First-principles data

| formula | space group | case | functional | result | experimental value |
|---|---|---|---|---|---|
| trigonal Mg6S5Se | P3m1, no. 156 | - | PBEsol | formation energy -1.38 eV per atom | - |
| cubic gallium nitride | - | ε_biax = +2% in the (110) plane | r2SCAN+D4 | volume 11.7 Å³ per atom | unstrained GaN (P63mc): volume = 11.52 Å³/atom (diffraction) |
| tetragonal V2Al5 | P4/mbm, no. 127 | (001) in-plane biaxial strain of +1%, no out-of-plane cell relaxation | PBEsol | mean distance to the nearest neighbour 2.678 Å; shortest distance from Al to its first shell of neighbours 2.658 Å; longest distance from Al to its first shell of neighbours 2.946 Å | - |
| rhombohedral Li4AgCuAs2 | R3m, no. 160 | - | PET-OMat-S (machine-learned potential) | lowest optical phonon at the zone centre (negative if imaginary) 55.24 cm⁻¹ | - |
| trigonal Pt2Pd3Ge2Si3 | P3m1, no. 156 | - | r2SCAN | lattice constant a 3.694 Å; lattice constant c 14.29 Å; density 9.234 g/cm³; mean distance to the nearest neighbour 2.460 Å; shortest distance from Si to its first shell of neighbours 2.311 Å; longest distance from Si to its first shell of neighbours 2.803 Å | - |
| CoPtSi2 | P21 | - | PET-OMat-S (machine-learned potential) | bulk modulus 190 GPa | - |
| rhombohedral TiCrCSi | R3m, no. 160 | external pressure of 6 GPa | PW91 | density of states within about 0.2 eV of the Fermi level 0.934 states/eV per atom; mean Fermi velocity 2.329 10⁵ m/s | - |
| alpha-gallium arsenate | P3121, no. 152 | - | MACE-MPA-0 (machine-learned potential) | volume 15.1 Å³ per atom | volume = 13.61 Å³/atom (173 K, diffraction) |
| tetragonal LaRu2P2 | I4/mmm, no. 139 | ε_biax = +2.4% in the (110) plane | PBE | density of states within about 0.2 eV of the Fermi level 0.580 states/eV per atom; energy relative to the unstrained cell 15.21 meV/atom; mean in-plane stress, positive in tension 5.619 GPa | - |
| rhombohedral GeBiTe2 | R-3m, no. 166 | P2/m-type order, 50% pairs of dissimilar atoms | PBEsol | lattice constant a 4.544 Å; lattice constant c 20.52 Å; density 7.847 g/cm³; mean distance to the nearest neighbour 3.005 Å | - |
| rhombohedral TiNbN2 | R-3m, no. 166 | - | r2SCAN | density of states within about 0.2 eV of the Fermi level 0.406 states/eV per atom; mean Fermi velocity 7.263 10⁵ m/s | - |
| orthorhombic iron monoboride | Pnma, no. 62 | - | PBEsol | lattice constant a 5.312 Å; lattice constant b 2.937 Å; lattice constant c 3.953 Å; density 7.178 g/cm³; mean distance to the nearest neighbour 1.953 Å | a = 5.51, b = 2.95, c = 4.06 Å (powder, room-temperature XRD, on the paper's own axes), density = 6.73 g/cm³ (orthorhombic, theoretical density) |
| InBNAs | R3m | - | PET-MAD-S 1.6 (machine-learned potential) | formation energy -0.19 eV per atom | - |
| rhombohedral potassium hexafluoroarsenate | R-3, no. 148 | - | PBEsol | volume 14.3 Å³ per atom | volume = 14.17 Å³/atom (291 K, diffraction) |
| monoclinic HfO2 | P21/c | +1.5% biaxial strain in the (001) plane | PBE | hole mass (harmonic mean over directions) 2.362 m_e | - |
| ScInGaN3 | Cm | +1.6% biaxial strain in the (100) plane | PET-OMAD-S (machine-learned potential) | volume 13.8 Å³ per atom | - |